Computed values

Formula, Space group, Case, Method, Remark, Result, experiment
Zn₃Ga₂Se₆, R3, "+2% biaxial strain in the (10-10) plane, other dimensions held", GGA-PBEsol, -, energy relative to the unstrained structure 5.731 meV atom⁻¹; avg. in-plane stress (+ = tension) 2.048 GPa, -
V₅W₂, R3̄m, -, PET-MAD-S 1.6 (machine-learned potential), -, volume per atom 14.2 Å^3/atom, -
SrPt₄As₆, C2/c, -, MACE-MPA-0 (machine-learned potential), -, volume per atom 20.3 Å^3/atom, -
wolframite indium tantalate, P2/c, -, SevenNet-l3i5+D3(BJ) (machine-learned potential), -, volume per atom 12.3 Å^3/atom, volume = 11.98 Å³/atom (diffraction)
BeFe₂Si, Fm3̄m, -, LDA, doubtful: it includes the strain energy of another functional's geometry, E_form -0.54 eV per atom, -
Sr2CoGa2O6, C2/m, -, r²SCAN, -, maximum atom-resolved spin moment 2.682 Bohr magnetons, -
B2 TiRu, Pm3̄m, -, r2SCAN+SOC, -, DOS near EF (about ±0.2 eV) 0.233 states/eV per atom, -
LaLuAl₂O₆, P4/mmm, -, r²SCAN, -, volumetric mass density 7.471 g/cm³; average nearest-neighbour interatomic distance 2.001 Å; unit cell dimension a 3.722 Å; unit cell dimension c 7.441 Å; average of the 12 shortest interatomic distances from the Lu site 2.600 Å, -
MgCoCu₂B, P4/mmm, -, HSE06, -, E_form 0.15 eV per atom, -
Pb2CdS2Se, C2/m, -, r2SCAN+SOC, doubtful, average electron effective mass 0.22 m₀, -
VIrSi, P6̄2m, -, GGA-PBEsol, -, E_form -0.64 eV per atom, -
Pt₂Se₃, Cmcm, -, r2SCAN+rVV10, -, volume per atom 23.4 Å^3/atom, -